DFT results

Ge3Sc2Se2Te4 in R3m by r²SCAN+rVV10 → average volume per atom 26.8 Å^3/atom
SrLuZn2Si2 in P-3m1, cell parameters taken from SrLaZn2Si2 by PBEsol → ρλ along the c-axis 63.93 10⁻¹⁶ Ω m²
Ga2Te5 (digallium pentatelluride) in I4/m by SCAN+rVV10 → E_form -0.23 eV atom⁻¹
Cu2MnSbS4 in I-42m by HSE06 → average DOS within approximately ±0.4 eV of the Fermi level 0.097 states/eV per atom, spin polarization near the Fermi level -34.37 %, maximum local spin moment 4.388 Bohr magnetons
TaNi in P4/mmm by AM05 (remark: without LO-TO splitting) → highest phonon wavenumber at q = 0 (without LO–TO splitting) 241 cm-1
beta-molybdenum digermanide by PET-OMat-S (machine-learned potential) → average volume per atom 15.4 Å^3/atom; vs measured: MoGe2 (Pnma): volume = 15.65 Å³/atom (diffraction)
Zn3HgS3Se in Pm by PBEsol → computed E_gap 0.62 eV
LuTaSe4 in P2/c, under uniaxial strain of -1% in the [010] direction by DD-RSH-CAM → computed E_gap 1.13 eV
AlSiO3 in P-31m by HISS → computed E_gap 7.61 eV
Ga2BAlN3As in Pm by MACE-MPA-0 (machine-learned potential) → Debye temperature from elastic constants 499.5 K
RbAuC2 in P4/mmm, under uniaxial strain of -4.5% in the [001] direction by PBEsol (remark: without LO-TO splitting) → highest phonon wavenumber at q = 0 (without LO–TO splitting) 2174 cm-1; vs measured: unstrained RbAuC2 (P4/mmm): highest zone-centre phonon = 1991 cm⁻¹ (powder, Raman)
HfTi2Mo in Immm by LAK (remark: doubtful: it includes the strain energy of another functional's geometry) → E_form -0.02 eV atom⁻¹